Simulation summary

The (116) surface of tetragonal Au2Pd7Ta3 (I4/mmm) was studied in r2SCAN, where its surface energy equals 1.9 J/m².
Within r2SCAN, orthorhombic Sn2V (Fddd) is found to have a density of 7.71 g/cm³, an energy above competing phases of 38 meV/atom, a cohesive energy of 3.78 eV/atom and a states at Fermi level of 0.47 per eV per atom.
Within HSE06, trigonal P2SrZn2 (P-3m1) is found to have a calculated least direct gap of 1.79 eV. Measurements on P2SrZn2 (P-3m1) find a smallest direct gap of 1.89 eV (powder, diffuse reflectance).
rhombohedral AlAsCdSe (R3m) was studied in r2SCAN, where its shear modulus equals 28 GPa and its Young's modulus equals 74 GPa.
hexagonal Ge3Mg2O8 (P63mc) was studied in r2SCAN, where its volume equals 10 Å³ per atom.
rhombohedral HfLi2O6W (R3) was studied in r2SCAN, where its shear modulus equals 87 GPa and its Young's modulus equals 213 GPa.
Within PBEsol, orthorhombic NiSr6 (Pnma) is found to have a density of 3.08 g/cm³, an energy above competing phases of 1 meV/atom and a states at Fermi level of 0.71 per eV per atom.
Within r2SCAN+rVV10, tetragonal TeV (P4/nmm) is found to have a net magnetic moment of 0.0 μB per atom.